Computed values

crystal, space group, case, method, result, observed
SrCu2SiTe4, I-42m, element: Cu, "r2SCAN+rVV10, harmonic", r2SCAN frequency of the lowest optical mode at Γ (negative values denote imaginary frequencies) 21 cm^-1; r2SCAN frequency of the highest-lying Γ phonon before the LO-TO correction 361 cm^-1; minimum r2SCAN phonon frequency at cell-doubling zone-boundary points (negative if imaginary) 29 cm^-1; r2SCAN most negative phonon frequency (0 if no imaginary modes) 0 cm^-1; maximum phonon energy ħω_max (r²SCAN) 374 cm^-1; average phonon frequency (r2SCAN) 125 cm^-1, -
α-BiBO, -, -, "r2SCAN, harmonic", r2SCAN frequency of the lowest optical mode at Γ (negative values denote imaginary frequencies) 134 cm^-1; r2SCAN frequency of the highest-lying Γ phonon before the LO-TO correction 1476 cm^-1; minimum r2SCAN phonon frequency at cell-doubling zone-boundary points (negative if imaginary) 30 cm^-1; r2SCAN most negative phonon frequency (0 if no imaginary modes) 0 cm^-1; maximum phonon energy ħω_max (r²SCAN) 1526 cm^-1; average phonon frequency (r2SCAN) 604 cm^-1, "highest zone-centre phonon 1484 cm⁻¹ (single crystal, 300 K, polarized infrared reflectivity)"
Na-Hg compound NaHg, Pm-3m, -, "r2SCAN+rVV10, harmonic", r2SCAN frequency of the lowest optical mode at Γ (negative values denote imaginary frequencies) 142 cm^-1; r2SCAN frequency of the highest-lying Γ phonon before the LO-TO correction 142 cm^-1; minimum r2SCAN phonon frequency at cell-doubling zone-boundary points (negative if imaginary) -20 cm^-1; r2SCAN most negative phonon frequency (0 if no imaginary modes) -20 cm^-1; maximum phonon energy ħω_max (r²SCAN) 173 cm^-1, -
monazite-type CaSO4, P21/c, -, "r2SCAN, harmonic", r2SCAN frequency of the lowest optical mode at Γ (negative values denote imaginary frequencies) 56 cm^-1; r2SCAN frequency of the highest-lying Γ phonon before the LO-TO correction 1190 cm^-1; minimum r2SCAN phonon frequency at cell-doubling zone-boundary points (negative if imaginary) 27 cm^-1; r2SCAN most negative phonon frequency (0 if no imaginary modes) 0 cm^-1; maximum phonon energy ħω_max (r²SCAN) 1236 cm^-1; average phonon frequency (r2SCAN) 482 cm^-1, CaSO4 (Cmcm): highest zone-centre phonon 1160 cm⁻¹ (Raman)